First-principles data

Q: What does LDA give for InGa3Se3S (space group P3m1, trigonal)?
A: The computed smallest direct gap is 0.517 eV.

Q: What does GGA-PBE give for a sheet of tin vanadium sulfide SnVS4?
A: The net magnetic moment is 0.12 μB/atom.

Task: estimate the GGA-PBEsol result for CSi7 (space group Amm2, orthorhombic).
Answer: bulk modulus 102 GPa

Q: What does RPBE give for La5In3 (space group P63/mcm) (remark: doubtful: it includes the strain energy of another functional's geometry)?
A: The formation energy is -0.35 eV/atom.

Task: estimate the AM05 result for NiAs-type TiSb (space group P63/mmc) (+1% uniaxial strain along [0001]).
Answer: computed band gap 0.00 eV

Q: What does GGA-PBEsol give for Al4PAs3 (space group Pmm2, orthorhombic) ((001)-plane biaxial strain: +3%)?
A: The hole mass (harmonic mean over directions) is 0.240 m_e, the energy relative to the unstrained cell is 12.98 meV/atom and the mean in-plane stress, positive in tension is 3.042 GPa.

Q: What does GGA-PBEsol give for the hafnium titanium oxide HfTi3O8 (space group P-4m2, tetragonal) ((100)-plane biaxial strain: -0.5%)?
A: The lattice constant c is 9.744 Å, the density is 5.244 g/cm³, the mean distance to the nearest neighbour is 1.956 Å, the shortest distance from Hf to its first shell of neighbours is 1.990 Å, the longest distance from Hf to its first shell of neighbours is 2.158 Å and the strain normal to the (100) plane is 0.396 %.

Q: What does HSE06@PBE give for LiBGeO4 (space group I-4, tetragonal) (+3% [110]/[001] shear strain)?
A: The computed band gap is 6.42 eV.

Q: What does GGA-PBE give for the strontium scandium tantalum oxide Sr2ScTaO6 (space group P4/mmm, tetragonal)?
A: The volume is 13.7 Å³/atom.

Q: What does r²SCAN give for intermetallic Sr2Pd2In (space group C2/c, monoclinic)?
A: The formation energy is -0.72 eV/atom.

Q: What does MACE-MPA-0 (machine-learned potential) give for the lanthanum titanium silicide LaTiSi (space group I41md, tetragonal) (remark: without LO-TO splitting)?
A: The highest zone-center phonon frequency is 298 cm-1.

Q: What does optB88-vdW give for the hafnium tungsten nitride Hf2W2N5 (space group C2/m, monoclinic) ((001)-plane biaxial strain: +3%)?
A: The computed band gap is 0.00 eV.

Q: What does GFN1-xTB (tight binding) give for WSSe (space group P-6m2, hexagonal) ((0001)-plane biaxial strain: +2%)?
A: The mean electron effective mass is 0.54 m_e.

Task: estimate the HSE06@PBE result for w-BN (space group P63mc, hexagonal) ([0001] axis strained uniaxially by +1.5%).
Answer: computed smallest direct gap 9.768 eV
In the lab, BN (hexagonal (h-BN), P63/mmc) shows a smallest direct gap of 6.4 eV (film, 300 K, photocurrent spectroscopy).

Q: What does LDA give for Ag6SbAsO8 (space group P23, cubic)?
A: The density of states within about 0.4 eV of the Fermi level is 0.376 states/eV per atom.

Q: What does r²SCAN give for Ti4CN3 (space group Cmmm) (-1% biaxial strain in the (001) plane)?
A: The longest distance from Ti to its first shell of neighbours is 2.136 Å and the strain normal to the (001) plane is 0.570 %.

Q: What does GGA-PBEsol give for Ni3TeO6 (space group R3, rhombohedral)?
A: The volume is 10.2 Å³/atom.
Experimentally, Ni3TeO6 (R3) has a volume of 10.37 Å³/atom (292 K, diffraction).

Task: estimate the r2SCAN+rVV10 result for NbPtS2Se2 (space group C2/m, monoclinic).
Answer: computed band gap 0.00 eV

Task: estimate the rev-vdW-DF2 result for Ge2SbGaS5 (space group P3m1, trigonal).
Answer: formation energy -0.42 eV/atom

Q: What does LDA give for ScInAlN3 (space group Imm2)?
A: The computed band gap is 1.83 eV.

Task: estimate the PW91 result for the strontium lead titanium oxide Sr2PbTiO6 (space group I4/m, tetragonal) (remark: doubtful).
Answer: hole mass (harmonic mean over directions) 2.285 m_e

Task: estimate the GGA-PBEsol result for Pt2NiCu9 (space group P4/mmm) (remark: doubtful).
Answer: density of states within about 0.4 eV of the Fermi level 0.486 states/eV per atom

Q: What does GGA-PBEsol give for a sheet of HfSeTe?
A: The lattice constant a is 3.794 Å, the mean distance to the nearest neighbour is 2.723 Å and the height between the outermost atoms is 3.347 Å.

Task: estimate the GGA-PBEsol result for the niobium phosphide Nb3P (space group I-42m, tetragonal) (under 10 GPa pressure).
Answer: computed band gap 0.00 eV
Experiment gives Nb3P (Ti3P type (tP32), P42/n) at ambient pressure a band gap of 0 eV (a metal, no gap).

Task: estimate the vdW-DF-C09 result for intermetallic Co7Cu (space group C2/m, monoclinic).
Answer: density of states within about 0.2 eV of the Fermi level 1.111 states/eV per atom, spin polarisation near the Fermi level -71.27 % and largest spin moment on one atom 1.595 μB

Q: What does GGA-PBEsol give for the barium strontium ruthenium oxide BaSrRu2O6 (space group Fm-3m, cubic)?
A: The net magnetic moment is 0.32 μB/atom.

Q: What does GGA-PBEsol give for CuAu-ordered AlInAs2 (space group P-4m2, tetragonal)?
A: The volume is 25.4 Å³/atom.

Q: What does GGA-PBE give for Nd2Fe15Al2 (space group R-3m)?
A: The formation energy is -0.04 eV/atom.

Task: estimate the rev-vdW-DF2 result for Sn3GeO4 (space group Cm) (-1% uniaxial strain along [001]).
Answer: energy relative to the unstrained cell 0.317 meV/atom and uniaxial stress, positive in tension -0.353 GPa

Q: What does r2SCANh give for 2H-WSe2 (space group P63/mmc)?
A: The computed band gap is 1.51 eV.
As measured, it has a band gap of 1.2 eV (layer-type).

Q: What does r²SCAN give for Mg3Sb2 (space group P-3m1) (on the lattice of Mg3Bi2)?
A: The shear modulus (Hill average) is 9.61 GPa, the Young's modulus (Hill average) is 26.40 GPa, the elastic constant C11 is 66.84 GPa, the elastic constant C12 is 29.92 GPa and the elastic constant C13 is 12.87 GPa.
In the lab, unstrained Mg3Sb2 (P-3m1) shows a shear modulus of 15.7 GPa (resonant ultrasound spectroscopy) and a Young's modulus of 41 GPa (approximate value).

Task: estimate the PBE+D3(BJ) result for the indium gallium selenide InGa3Se4 (space group P3m1, trigonal) (-1.5% biaxial (0001) strain at constant perpendicular cell length).
Answer: mean distance to the nearest neighbour 2.500 Å, shortest distance from Ga to its first shell of neighbours 2.440 Å and longest distance from Ga to its first shell of neighbours 2.611 Å